Task: estimate the EV93 result for ordered Cs2S0.5Se0.5 [R-3m, no. 166].
Answer: calculated energy gap 2.5 eV

Task: estimate the HSE06 hybrid DFT result for InGa6P7 [R3m] (+2% biaxial strain in the (0001) plane).
Answer: calculated energy gap 1.8 eV

Q: What does HSE06 hybrid DFT give for BaSnF6 [R-3, no. 148]?
A: The calculated energy gap is 7.7 eV.

Experimentally, YVO4 (I41/amd) has a band gap of 3.5 eV (host of activated phosphor).
Task: estimate the HSE06 hybrid DFT result for YVO4 [I41/amd].
Answer: calculated energy gap 4.6 eV

Task: estimate the HISS result for GaAl3N3P [Cm, no. 8] (+1.5% biaxial strain in the (010) plane) (remark: doubtful).
Answer: calculated energy gap 0.8 eV

Q: What does r2SCAN meta-GGA give for SrCa3Te2S2 [Cmmm] (+1.5% biaxial strain in the (001) plane, other dimensions held)?
A: The calculated energy gap is 2.3 eV.

Q: What does r2SCAN meta-GGA give for CaPdSi [P4/nmm, no. 129]?
A: The calculated energy gap is 0.0 eV.

Q: What does HSEsol give for BaCd2S3 [Immm, no. 71]?
A: The calculated energy gap is 1.8 eV.

Q: What does evGW0@PBEsol give for K3Ta2NbO9 [P-3m1, no. 164]?
A: The calculated energy gap is 3.4 eV.

Task: estimate the optB88-vdW result for Sc3FeRh2 [P4/mmm].
Answer: calculated energy gap 0.0 eV

Task: estimate the DFT-LDA result for MgCN2 [R-3m] (-2.4% uniaxial strain along [11-20]).
Answer: calculated energy gap 3.5 eV

When InTi2C (P63/mmc) is measured, the band gap is 0 eV (a metal, no gap).
Task: estimate the rMS-RPBEl result for InTi2C [R3m, no. 160].
Answer: calculated energy gap 0.0 eV

As measured, CaV2O4 (Pnma) has an optical gap of 0.07 eV (onset of optical conductivity, optical conductivity from reflectivity).
Q: What does GGA-PBEsol give for CaV2O4 [Fd-3m, no. 227]?
A: The calculated energy gap is 0.0 eV.

Task: estimate the HSE06 hybrid DFT result for Cu2ZnGeTe4 [I-42m] (-4.5% uniaxial strain along [110], other dimensions held).
Answer: calculated energy gap 0.2 eV

Task: estimate the HISS result for LaAgO2 [P63/mmc].
Answer: calculated energy gap 4.7 eV

Q: What does r2SCAN+D3(BJ) give for AgNCO [P21/m] (-4.5% uniaxial strain along [100], other dimensions held)?
A: The calculated energy gap is 3.4 eV.

Q: What does GW (G0W0@HSE06) give for Cs2MnF2Cl4 [I4/mmm, no. 139]?
A: The calculated energy gap is 4.2 eV.

Task: estimate the HSE06 hybrid DFT result for CaHg2Cd2S5 [Imm2, no. 44].
Answer: calculated energy gap 1.6 eV

Q: What does r2SCAN+D3(BJ) give for SrLa2Se2F4 [I4/mmm, no. 139] (on the lattice of SrLa2S2F4)?
A: The calculated energy gap is 1.7 eV.

Task: estimate the HSE06 hybrid DFT result for Sc2InTe [R3m, no. 160] (on the lattice of Sc2InSe).
Answer: calculated energy gap 0.0 eV

Task: estimate the r2SCAN+D3(BJ) result for ScTaO4 [C2/m, no. 12].
Answer: calculated energy gap 4.2 eV

Experimentally, Xe (Fm-3m) at ambient pressure has an optical gap of 8.36 eV (n=1 exciton in VUV absorption).
Q: What does vdW-DF3-opt1 give for Xe [P63/mmc, no. 194] (at 4.5 GPa)?
A: The calculated energy gap is 6.4 eV.

Q: What does DFT-LDA give for CsRbHCl [R3m, no. 160] (-0.8% biaxial strain in the (0001) plane)?
A: The calculated energy gap is 3.1 eV.

Task: estimate the LDA+U result for La3As2Bi [P-3m1, no. 164].
Answer: calculated energy gap 0.0 eV